r²SCAN run on ordered Na₀.₅Rb₀.₅BiS₂ (space group C2, monoclinic) (remark: without LO-TO splitting) finished: maximum zone-center phonon frequency (no LO-TO splitting) = 284 1/cm
r²SCAN run on NbAuAg (space group Cmme) finished: volume = 18 A^3/atom
GGA-PBEsol run on InGa2Zn (space group P4/mmm) (remark: without LO-TO splitting) finished: maximum zone-center phonon frequency (no LO-TO splitting) = 163 1/cm
HSE run on K₂LuInO₄ (space group P2/m, monoclinic) finished: computed bandgap energy = 4.2 eV
rSCAN run on SrPtAs (space group P63/mmc) finished: electronic density of states near the Fermi level (within about 0.2 eV) = 0.607 states/eV per atom
r2SCAN+D4 run on Rb₂SCl₆ (space group Fm3̄m, cubic), +1% [111] uniaxial strain finished: lowest ω_opt(Γ) (< 0 if imaginary) = 54.76 1/cm, mean clamped-ion dielectric constant = 3.522, directionally averaged long-wavelength refractive index = 1.877, birefringence (ne − no) = -0.010
PET-OMAD-S (machine-learned potential) run on L12 ZrIr₃ (space group Pm3̄m, cubic) finished: formation enthalpy = -0.7 eV atom⁻¹
r²SCAN run on ZnGa2ZrN4 (space group I-4) finished: lowest ω_opt(Γ) (< 0 if imaginary) = 169.7 1/cm
optPBE-vdW run on Sr2YAuO6 (space group Fm-3m) finished: lowest ω_opt(Γ) (< 0 if imaginary) = -164.6 1/cm
r²SCAN run on VTiSi₂C₄ (space group P3m1, trigonal) finished: volume = 11 A^3/atom
GGA-PBEsol run on Zr6Si2P (space group P-62m) finished: bulk modulus B = 142 GPa
MACE-MPA-0 (machine-learned potential) run on Ti₃ReNi₂ (space group P4/mmm, tetragonal), +3% [100] uniaxial strain (remark: without LO-TO splitting) finished: maximum zone-center phonon frequency (no LO-TO splitting) = 270 1/cm
HSE03 run on Sc₂AgP₂O (space group C2/m, monoclinic), lattice fixed to that of La₂AgP₂O finished: computed smallest direct gap = 0.905 eV
r²SCAN run on orthorhombic yttrium orthoaluminate, +2.4% strain along the [100] axis, no transverse cell relaxation (remark: without LO-TO splitting) finished: maximum zone-center phonon frequency (no LO-TO splitting) = 709 1/cm
HSE run on Rh2Sn3Pb (space group Fmm2) finished: lowest ω_opt(Γ) (< 0 if imaginary) = 85.73 1/cm
r²SCAN run on beta-Y2Si2O7 (space group C2/m) finished: distance from oxygen to the closest atom in its first coordination shell = 1.621 Å, maximum distance from O to its first-shell neighbors = 1.635 Å
HISS+SOC run on ScPtZn (space group P6̄2m, hexagonal) finished: electronic density of states near the Fermi level (within about 0.2 eV) = 0.516 states/eV per atom
AM05 run on WRh₂ (space group Cmcm, orthorhombic) finished: formation enthalpy = -0.3 eV atom⁻¹
r²SCAN run on CaNiAgSi₂ (space group I4̄m2, tetragonal) finished: lowest ω_opt(Γ) (< 0 if imaginary) = 113.5 1/cm
r²SCAN run on Pt4Pd3In (space group I4/mmm) finished: volume = 16 A^3/atom
r2SCAN+rVV10 run on BaIrSiO₆ (space group P312, trigonal), -1% [112̄0] uniaxial strain finished: electronic density of states near the Fermi level (within about 0.2 eV) = 0.202 states/eV per atom, spin polarization near the Fermi level = 64.20 %, maximum local spin moment = 1.254 μ_B, strain energy per atom = 0.660 meV atom⁻¹, axial stress under uniaxial loading (tensile positive) = -1.532 GPa
r²SCAN run on BaSrB2S5 (space group P1) finished: lowest ω_opt(Γ) (< 0 if imaginary) = 58.13 1/cm, mean clamped-ion dielectric constant = 3.867, directionally averaged long-wavelength refractive index = 1.966
PET-OMat-S (machine-learned potential) run on AlTaO₄ (aluminum tantalate) (space group F4̄3m, cubic) finished: volume = 24 A^3/atom; vs experimental value: AlTaO4 (C2/m): volume 11.73 Å³/atom (diffraction)
r2SCAN+D3(BJ)-ATM run on ordered K₀.₅Na₀.₅Mg₀.₂₅Zn₀.₇₅P (space group Fmm2, orthorhombic), +2% [100] uniaxial strain finished: computed bandgap energy = 1.3 eV
r²SCAN run on bixbyite indium oxide (space group Ia3̄, cubic), +1.2% biaxial strain parallel to (001) (remark: without LO-TO splitting) finished: maximum zone-center phonon frequency (no LO-TO splitting) = 610 1/cm; vs experimental value: In2O3 (Ia-3): highest zone-centre phonon 636 cm⁻¹ (at 10 K, by Raman spectroscopy, on a single crystal)
HSE run on Ir₂Ni (space group Immm, orthorhombic) (remark: doubtful: it includes the strain energy of another functional's geometry) finished: formation enthalpy = 0.1 eV atom⁻¹
evGW@r2SCAN run on SiC (silicon carbide) (space group P4₂/mnm, tetragonal), -3% strain along the [100] axis, no transverse cell relaxation finished: computed smallest direct gap = 3.839 eV; vs experimental value: unstrained SiC (cubic, F-43m): smallest direct gap 6.0 eV (300 K)
GGA-PBEsol run on CaGe2Si2 (space group P63/mmc) (remark: without LO-TO splitting) finished: maximum zone-center phonon frequency (no LO-TO splitting) = 321 1/cm
MS2 run on ZrTa₂C₃ (space group Immm, orthorhombic) (remark: doubtful: it includes the strain energy of another functional's geometry) finished: formation enthalpy = -0.7 eV atom⁻¹
PET-MAD-S 1.6 (machine-learned potential) run on SrAu₂ (space group Fd3̄m, cubic) (remark: without LO-TO splitting) finished: maximum zone-center phonon frequency (no LO-TO splitting) = 142 1/cm
r²SCAN run on In₂Au₄AsBi (space group I4/mmm, tetragonal) finished: formation enthalpy = 0.0 eV atom⁻¹
PET-OMat-S (machine-learned potential) run on ordered Ge₀.₆₂₅Si₀.₃₇₅ (space group Cm, monoclinic), +1% biaxial strain parallel to (010) finished: lowest ω_opt(Γ) (< 0 if imaginary) = 71.93 1/cm